DFT results

HSE06 predicts that W3NbPt4 (space group I4/mmm) (remark: doubtful) has an average DOS within approximately ±0.2 eV of the Fermi level of 0.442 states/eV per atom. HSE12 predicts that In3NAsSb (space group P3m1) (-0.5% uniaxial strain along [1-100]) has an average DOS within approximately ±0.2 eV of the Fermi level of 0.127 states/eV per atom. r²SCAN gives Ti2SbP (space group P6_3/mmc) an average DOS within approximately ±0.2 eV of the Fermi level of 0.355 states/eV per atom. LDA predicts that AlWMo2 (space group P4/mmm) (with the lattice vectors of Ti2WAl) has an average DOS within approximately ±0.2 eV of the Fermi level of 1.222 states/eV per atom and a Fermi-surface average of vF of 2.742 10⁵ m/s. rSCAN gives A15 V3Ga (space group Pm-3n) an average DOS within approximately ±0.2 eV of the Fermi level of 1.718 states/eV per atom. BEEF-vdW gives PtCu2 (space group Cmcm) an average DOS within approximately ±0.2 eV of the Fermi level of 0.295 states/eV per atom. HSE06 predicts that Zr4CN (space group Cmmm) (under biaxial strain of +2% in the (010) plane, other dimensions fixed) has an average DOS within approximately ±0.2 eV of the Fermi level of 0.426 states/eV per atom, an E_strain of 17.88 meV/atom and an average in-plane stress (σxx + σyy)/2 (tensile > 0) of 8.299 GPa. PBEsol predicts that Cu2WV (space group Cmmm) has an average DOS within approximately ±0.2 eV of the Fermi level of 1.039 states/eV per atom, a Fermi-surface average of vF of 3.593 10⁵ m/s, a modulus of rigidity (Hill average) of 57.72 GPa, a Hill-averaged Young's modulus of 159.0 GPa, a polarization-averaged intraband plasma energy of 6.492 eV and an orientationally averaged ρλ figure of merit of 5.417 10⁻¹⁶ Ω m². LDA predicts that AgAu5 (space group Cmmm) has an average DOS within approximately ±0.2 eV of the Fermi level of 0.284 states/eV per atom. LDA predicts that BiAl2SbTe4 (space group P2/m) (at p = 3 GPa) has an average DOS within approximately ±0.2 eV of the Fermi level of 0.424 states/eV per atom. HSE06 gives V3WSi2C2 (space group P3m1) (on the lattice of V3WAl2C2) an average DOS within approximately ±0.2 eV of the Fermi level of 0.622 states/eV per atom. r²SCAN+D3(BJ)-ATM predicts that VTi2Si3 (space group Amm2) (at p = 12 GPa) has an average DOS within approximately ±0.2 eV of the Fermi level of 0.511 states/eV per atom. TM gives Pd5Mn (space group P-62m) (remark: not the ground state) an average DOS within approximately ±0.2 eV of the Fermi level of 1.217 states/eV per atom, a spin polarization near the Fermi level of 6.50 % and a highest spin magnetic moment among all atomic sites of 3.947 μB. HSE06 predicts that Al6AgLa (space group P4/mmm) (with the lattice vectors of SrAgAl6) has an average DOS within approximately ±0.2 eV of the Fermi level of 0.221 states/eV per atom. HSE12s predicts that ZnHf2N (space group R-3m) has an average DOS within approximately ±0.2 eV of the Fermi level of 0.297 states/eV per atom and a Fermi-surface average of vF of 5.939 10⁵ m/s. r²SCAN+rVV10 gives MoO2I2 (space group C2/c) (at p = 2 GPa) an average DOS within approximately ±0.2 eV of the Fermi level of 0.130 states/eV per atom. r²SCAN predicts that Si4C3Ge (space group P-43m) (ε_biax = +1.5% in the (001) plane) (remark: doubtful: the k-mesh, or the interpolation on it, may be too coarse) has an average DOS within approximately ±0.2 eV of the Fermi level of 0.108 states/eV per atom. HSE12s predicts that Al4Ga3InLa2 (space group Amm2) (uniaxial strain ε = -1.6% along [001]) has an average DOS within approximately ±0.2 eV of the Fermi level of 0.453 states/eV per atom, an E_strain of 1.454 meV/atom and a uniaxial stress (tension positive) of -1.251 GPa. PBEsol gives Al (space group Fm-3m) (-3.6% uniaxial strain along [111]) an average DOS within approximately ±0.2 eV of the Fermi level of 0.376 states/eV per atom, a Fermi-surface average of vF of 14.87 10⁵ m/s, a polarization-averaged intraband plasma energy of 12.46 eV, a basal-plane Drude plasma energy ħω_p of 12.68 eV, a free-carrier plasma energy in the c direction of 12.00 eV and an orientationally averaged ρλ figure of merit of 4.997 10⁻¹⁶ Ω m². Measurements on unstrained Al (Fm-3m) find a plasma energy of 12.5 eV (Drude fit to optical data), a plasma energy of 14.76 eV (Drude fit to measurements, epsilon infinity taken as 1) and a product of resistivity and mean free path of 7.6 10⁻¹⁶ Ω m² (single crystal, by Fuchs' model, residual resistivity against thickness). HSE06 predicts that hcp Ir (space group P63/mmc) has an average DOS within approximately ±0.2 eV of the Fermi level of 0.878 states/eV per atom. HSE06 gives Hf2SeS (space group Imma) an average DOS within approximately ±0.2 eV of the Fermi level of 0.242 states/eV per atom, a modulus of rigidity (Hill average) of 75.25 GPa, a Hill-averaged Young's modulus of 185.0 GPa, a Poisson's ratio νH in the Hill approximation of 0.230, an aggregate compressional wave velocity VP of 4.536 km/s and an aggregate shear-wave velocity VS of 2.687 km/s. HSE06 gives CuZnV2 (space group P4mm) (with the lattice vectors of V2AuCu) an average DOS within approximately ±0.2 eV of the Fermi level of 0.660 states/eV per atom and a Fermi-surface average of vF of 4.600 10⁵ m/s. PBEsol gives SrLaZn3In (space group P3m1) an average DOS within approximately ±0.2 eV of the Fermi level of 0.750 states/eV per atom, a modulus of rigidity (Hill average) of 24.13 GPa, a Hill-averaged Young's modulus of 61.44 GPa, an elastic constant C11 of 100.1 GPa, an elastic constant C12 of 29.88 GPa and an elastic constant C13 of 28.06 GPa. optB88-vdW gives Ga3AgBa (space group I4mm) (ε_biax = +0.8% in the (001) plane) an average DOS within approximately ±0.2 eV of the Fermi level of 0.445 states/eV per atom, an E_strain of 0.649 meV/atom and an average in-plane stress (σxx + σyy)/2 (tensile > 0) of 0.518 GPa.